Computed values

According to r2SCAN, YSe [F-43m] has an average volume per atom of 32.4 Å3/atom. Measurements on YSe (Fm-3m) find a volume of 23.76 Å³/atom (diffraction).
According to SevenNet-l3i5 (machine-learned potential), Sr3BaO3 [R3m] has an average volume per atom of 28.3 Å3/atom.
According to MEAM (force field), 9R Li [R-3m] has an average volume per atom of 21.3 Å3/atom. In the lab, it shows a volume of 21.06 Å³/atom (20 K, diffraction).
At the r2SCAN+SOC level, Pt5CdSi [P4/mmm] shows an average volume per atom of 15.8 Å3/atom.
According to PBEsol, La2CuSn6 [Amm2] (+2% biaxial strain in the (001) plane) has an average volume per atom of 26.8 Å3/atom.
At the PBEsol level, Cu6HfSb [P4/mmm] shows an average volume per atom of 14.0 Å3/atom.
According to CHGNet 0.3.0 (machine-learned potential), RbTe [P-62m] (at 0.5 GPa) has an average volume per atom of 46.6 Å3/atom.
At the PBEsol+D3(BJ) level, Al3B3N3SbP2 [P31m] (+1.5% biaxial strain in the (0001) plane) shows an average volume per atom of 12.3 Å3/atom.
At the r2SCAN+rVV10 level, MoTi2Te6 [P-6m2] shows an average volume per atom of 28.1 Å3/atom.
At the LDA level, AgAuBa [C2/m] shows an average volume per atom of 26.8 Å3/atom.
At the r2SCAN level, HfRuNiSi2 [Cccm] shows an average volume per atom of 14.3 Å3/atom.
At the HSE12s level, Cu7Pt5 [Cmmm] shows an average volume per atom of 13.5 Å3/atom.
According to MACE-MPA-0 (machine-learned potential), Zn5Hg2S5Se2 [R3m] has an average volume per atom of 23.0 Å3/atom.
At the EAM (force field) level, W4TiTa [C2/m] shows an average volume per atom of 16.4 Å3/atom.
At the HSE06+D3 level, C14H8O2 [P2_1/c] (at 0.5 GPa) shows an average volume per atom of 9.4 Å3/atom. In experiments on C14H8O2 (P21/c) at ambient pressure, the volume is 9.86 Å³/atom (230 K, diffraction).
At the HSE06 level, CoCa8 [Fm-3m] (-1.5% uniaxial strain along [110]) shows an average volume per atom of 38.6 Å3/atom.